In experiments on Mn (α, I-43m), the bulk modulus is 120 GPa. DFT-PBE gives manganese in Im$\bar{3}$m (remark: not the ground state) a bulk modulus of 250 GPa.

MACE-MPA-0 (machine-learned potential) gives Ge3N2O3 in Cmc21 a bulk modulus of 145 GPa.

PET-MAD-S 1.6 (machine-learned potential) predicts that blue gold (In$_{2}$Au) has a bulk modulus of 63 GPa.

MACE-MPA-0 (machine-learned potential) predicts that NbTaN$_{2}$ in P$\bar{6}$ has a bulk modulus of 354 GPa.

DFT-PBEsol gives ZnMgSe$_{2}$ in R$\bar{3}$m a bulk modulus of 73 GPa.

PET-OMat-S (machine-learned potential) gives ScNbCo2Sn2 in R3m a bulk modulus of 113 GPa.

PET-OMat-S (machine-learned potential) predicts that WTi3Si4 in Pm has a bulk modulus of 164 GPa.

Experimentally, HfN (Fm-3m) has a bulk modulus of 260 GPa. DFT-PBE gives rock-salt hafnium nitride in Fm$\bar{3}$m a bulk modulus of 272 GPa.

In experiments on CdSe (wurtzite, P63mc), the bulk modulus is 53 GPa. PET-OMat-S (machine-learned potential) predicts that zinc-blende cadmium selenide has a bulk modulus of 45 GPa.

DFT-PBE gives BeCd2HgSe4 in Pm a bulk modulus of 49 GPa.

In experiments on unstrained RuAl (Pm-3m), the bulk modulus is 208 GPa. PET-OMat-S (machine-learned potential) gives ruthenium aluminide in Pm$\bar{3}$m (on the lattice of NiAl) a bulk modulus of 328 GPa.

GFN1-xTB (tight binding) gives In$_{8}$P$_{5}$As$_{3}$ in Pm a bulk modulus of 62 GPa.

PET-MAD-S 1.6+D3(BJ) (machine-learned potential) gives ScInN2 in C2/m a bulk modulus of 203 GPa.

r²SCAN+rVV10 gives NbHf$_{3}$O$_{8}$ in Pm$\bar{3}$m a bulk modulus of 284 GPa.

AM05 gives FeVP in F$\bar{4}$3m a bulk modulus of 237 GPa.

PET-OMat-S (machine-learned potential) gives CoCu$_{2}$Ag in P$\bar{6}$m2 a bulk modulus of 132 GPa.